DFT results

## HfNi2P2 in I4/mmm
HSEsol results
single-crystal elastic constant C33: 337.8 GPa
single-crystal elastic constant C44: 82.62 GPa
Poisson's ratio νH in the Hill approximation: 0.333
polycrystalline longitudinal sound velocity: 5.836 km/s
polycrystalline transverse sound velocity: 2.923 km/s
θD^el: 422.2 K

## Br2 Pb2 Te1 in R-3m
GLLB-SC results
CBM effective mass: 0.27 m_0

## Ir1 Pd1 Ti6 in I4/mmm
DFT (PBEsol) results
lowest q = 0 optical phonon frequency ν_opt (minus sign if imaginary): 104.4 cm-1
basal-plane ρe-ph at 300 K: 59.23 μΩ·cm
phonon-limited resistivity along the c axis at 300 K: 101.9 μΩ·cm
electron-phonon coupling parameter: 0.778
average distance an electron travels between collisions at 300 K: 1.927 nm

## Mg1 Mn2 Y4 Zn5 in I4mm
HSE06 hybrid DFT results
mean atomic volume: 21 Å^3/atom

## Bi2 Ge1 Te4 in R-3m
optB88-vdW results
remark: doubtful: it includes the strain energy of another functional's geometry
formation energy from the elements: -0.2 eV/atom
expt.: formation enthalpy -0.169 eV/atom

## Nb2CrMn in Fm-3m, -2% uniaxial strain along [001]
PET-OMat-S (machine-learned potential) results
energy relative to the unstrained structure: 5.380 meV/atom
σ_uniaxial (tensile > 0): -5.927 GPa

## rutile vanadium dioxide
r2SCAN meta-GGA results
mean atomic volume: 10 Å^3/atom
expt.: volume 9.77 Å³/atom (diffraction)

## InAlP2 in P3m1, -1.5% biaxial strain in the (0001) plane
r2SCAN meta-GGA results
lowest q = 0 optical phonon frequency ν_opt (minus sign if imaginary): 79.80 cm-1
directionally averaged lattice thermal conductivity κL at 300 K: 46.05 W/m·K
κph(300 K) perpendicular to the c axis: 51.99 W/m·K
κph ∥ c at 300 K: 34.16 W/m·K
directionally averaged lattice thermal conductivity at 300 K without isotope scattering: 46.23 W/m·K

## Sc2 Sn1 in P6₃/mmc
PET-OMat-S (machine-learned potential) results
formation energy from the elements: -0.6 eV/atom

## Cl4 O4 Sc3 V1 in Fmm2
rVV10 results
formation energy from the elements: -2.9 eV/atom

## mercuric iodide (HgI₂) in Cmc2₁, external pressure of 0.5 GPa
rVV10 results
remark: without LO-TO splitting
top zone-centre optical mode: 173 cm-1
expt.: HgI2 (red, P42/nmc) at ambient pressure: highest zone-centre phonon 144 cm⁻¹ (single crystal, B1g mode; some weaker modes not observed, Raman)

## As1 Ca2 Mg1 Sb1 in Cmc2₁
DFT (PBEsol) results
mh* (harmonic average over directions): 0.257 m_0
GH: 28.85 GPa
Hill Young's modulus EH: 70.63 GPa
Poisson's ratio νH in the Hill approximation: 0.224
polycrystalline longitudinal sound velocity: 4.620 km/s

## CsRbCaCl4 in I4mm, +1.2% biaxial strain in the (001) plane
r2SCAN meta-GGA results
lowest q = 0 optical phonon frequency ν_opt (minus sign if imaginary): 17.12 cm-1
direction-averaged optical dielectric constant: 2.391
mean long-wavelength refractive index: 1.546
double refraction (ne − no): 0.003

## H6 K1 Na1 Rb1 Rh1 in P3m1
rev-vdW-DF2 results
mean atomic volume: 17 Å^3/atom

## Ag2 O4 Rb2 Th1 in C2/m
HSE06 hybrid DFT results
maximum zone-centre vibrational frequency of the computational cell: 626.7 cm-1

## Si1 Ta1 Ti1 in Fmmm
SOGGA results
mean atomic volume: 15 Å^3/atom

## F2 La1 Lu3 N2 Se2 in Cm
HSE06 hybrid DFT results
calculated band-gap energy: 2.5 eV

## SrCa2F6 in P-31m
vdW-DF-cx results
mean atomic volume: 17 Å^3/atom

## In1 Ni3 in Pm-3m
r²SCAN+rVV10 results
net spin moment: 0.2 μB/atom

## Al2 Ge4 O11 in P-1
SevenNet-l3i5+D3(BJ) (machine-learned potential) results
incompressibility: 45 GPa

## HfIn2Al in I-4m2
DFT (PBEsol) results
remark: without LO-TO splitting
top zone-centre optical mode: 221 cm-1

## MgZr3 in I4/mmm
DFT-LDA results
mean atomic volume: 21 Å^3/atom

## YMoGe in P4/nmm, on the lattice of YTaGe
HISS results
remark: doubtful; without LO-TO splitting
top zone-centre optical mode: 254 cm-1

## LaPdSi in I41md, +2.25% uniaxial strain along [110], other dimensions held
DFT (PBEsol) results
N(E) within ~0.2 eV of EF: 0.637 states/eV per atom
energy relative to the unstrained structure: 4.633 meV/atom
σ_uniaxial (tensile > 0): 2.977 GPa